RhCu₃Al₄ in P4/mmm, tetragonal / PBEsol / elastic stiffness c33: 188.2 GPa / elastic stiffness c44: 98.37 GPa / polycrystalline Poisson's ratio ν (Hill average): 0.340 / vL (polycrystal): 5.827 km/s / transverse acoustic velocity vT in polycrystalline form: 2.870 km/s / Debye temperature from elastic constants: 408.3 K
Sn₅PbTe₆ in P3̄1m, trigonal / r2SCAN / mean atomic volume: 33.4 Å³ per atom
MoCo in Pmma, orthorhombic / PBEsol / DOS within ~0.2 eV of EF: 0.889 states/eV per atom / average Fermi velocity: 3.904 10⁵ m/s
Mo₂GaC in R3̄m, rhombohedral, on the lattice of Cr2GaC / r2SCAN / lowest zone-center optical phonon frequency (negative if imaginary): 151.1 1/cm
Nb₂O₅ in C2/m, monoclinic, +0.8% uniaxial strain along [100] / r2SCAN / mean atomic volume: 17.5 Å³ per atom [measured: unstrained Nb2O5 (C2/m): volume = 14.64 Å³/atom (diffraction)]
wurtz-stannite AgCd₂GaSe₄ in Pmn2₁, orthorhombic / r2SCAN / E_form: -0.65 eV/atom
LiAsCO in Cmcm, orthorhombic / rVV10 (remark: without LO-TO splitting) / highest-frequency Γ mode without LO–TO splitting: 1720 1/cm
AgHg₂BTe₄ in I4̄, tetragonal / TASK (remark: doubtful: the gap is so narrow that the bands may be inverted) / directional harmonic mean hole mass ⟨1/mh*⟩⁻¹: 0.074 m0
YAuSi in P-6m2 / r2SCAN (remark: doubtful: it relaxed to a cell whose proportions differ from the given one's by over 8%) / ρ0λ averaged over transport directions: 15.12 10⁻¹⁶ Ω m² / bulk resistivity × MFP, basal plane: 16.09 10⁻¹⁶ Ω m² / ρλ figure of merit for c-axis transport: 13.49 10⁻¹⁶ Ω m² / polycrystalline Poisson's ratio ν (Hill average): 0.294 / vL (polycrystal): 4.532 km/s / transverse acoustic velocity vT in polycrystalline form: 2.448 km/s
Ba3Fe2PbO9 in P-3m1 / HSE12s (remark: not the ground state) / computed energy band gap: 0.00 eV
La₂Pd₂GeAs in P6̄m2, hexagonal / HSE06 / computed energy band gap: 0.00 eV
Y3InS6 in R3 / PBEsol / electron effective mass m*: 0.85 m0
ZrTiPt₂Si₂ in P4̄m2, tetragonal / r²SCAN+D3(BJ) / mean atomic volume: 17.7 Å³ per atom
TaSbO₅ in P4/nmm, tetragonal / MACE-MPA-0 (machine-learned potential) / Hill-averaged shear modulus GH: 41.69 GPa / E_Hill: 111.9 GPa / elastic stiffness c11: 176.2 GPa / elastic stiffness c12: 110.8 GPa / elastic stiffness c13: 82.29 GPa / elastic stiffness c33: 167.6 GPa
Ca₆ZrS₈ in Fm3̄m, cubic / PBEsol / directional harmonic mean hole mass ⟨1/mh*⟩⁻¹: 0.612 m0 / Hill-averaged shear modulus GH: 36.39 GPa / E_Hill: 89.34 GPa / elastic stiffness c11: 119.0 GPa / elastic stiffness c12: 22.44 GPa
CsLiTeCl₆ in P312, trigonal, at 8 GPa / r2SCAN / a: 6.449 Å / unit-cell edge length c: 6.151 Å / volumetric mass density: 3.599 g/cm³ / nearest-neighbor distance averaged over all atoms: 2.500 Å / minimum first-shell coordination distance d_min of Cs: 3.116 Å / distance from Cs to its farthest first-shell neighbor: 3.116 Å